First-principles data

According to HSE06+D3(BJ), NaTaOCl4 (space group C2) (-2.4% biaxial strain in the (100) plane, other dimensions held) has a theoretical band gap of 4.02 eV. According to PET-OMat-S (machine-learned potential), Zr5Mo (space group C2/m) has a bulk modulus of 85 GPa. According to WC, Ba3Lu4O9 (space group R3, #146) (-2.4% biaxial strain in the (10-10) plane) has a theoretical smallest direct gap of 3.419 eV. Experimentally, unstrained Ba3Lu4O9 (R3) has a band gap of 5.64 eV (powder, diffuse reflectance). According to DFT-PBEsol, Al7As5Sb2 (space group I-4m2, #119) (remark: doubtful) has a static permittivity of 12.3. According to RS-DDH+SOC, BaSrCdCl6 (space group Imm2, #44) has a theoretical band gap of 5.48 eV. At the DFT-r2SCAN level, Mo7Cu (space group P4/mmm, #123) shows an energy of formation of 0.17 eV per atom. According to PET-MAD-S 1.6 (machine-learned potential), W5Au (space group Cmmm, #65) has a lowest optical phonon at the zone centre (negative if imaginary) of 28.91 cm⁻¹. At the DFT-r2SCAN level, Sr2CaSnSe4 (space group P2/m) shows a hole mass (harmonic mean over directions) of 0.593 m_e and a highest zone-centre vibration of the computed cell of 200.0 cm⁻¹. At the PET-OMAD-S (machine-learned potential) level, MgPb2S2Se (space group I4/mmm) (at 4 GPa) shows a volume of 22.5 Å³ per atom. At the SevenNet-0 (machine-learned potential) level, InGa3SbAs3 (space group Pm, #6) shows a longitudinal speed of sound in a polycrystal of 3.780 km/s, a transverse speed of sound in a polycrystal of 1.970 km/s and an elastic Debye temperature of 219.7 K. According to DFT-r2SCAN, Sn3Ge8Pb (space group P3m1, #156) (-1.5% biaxial strain in the (11-20) plane) has a theoretical band gap of 0.00 eV. At the PET-MAD-S 1.6 (machine-learned potential) level, ScAlB2N4 (space group Pm, #6) (remark: doubtful: the cell and its end members may not have kept one structure) shows an energy of mixing from ScAl3N4 and ScB3N4 in the Pm structure of 143.2 meV/atom. According to DFT-HSE06, AlBN2 (space group P3m1, #156) has a theoretical smallest direct gap of 6.559 eV. According to DFT-r2SCAN, HgTl2PbBr4 (space group C2/m, #12) (-2.25% biaxial strain in the (010) plane) has a longest distance from Tl to its first shell of neighbours of 3.488 Å and a strain normal to the (010) plane of 2.449 %. At the SOGGA11 level, CaAlBiO (space group P6_3mc, #186) shows a volume of 23.7 Å³ per atom. At the DFT (LDA) level, Ca2CdWO6 (space group R3, #146) shows a volume of 12.5 Å³ per atom.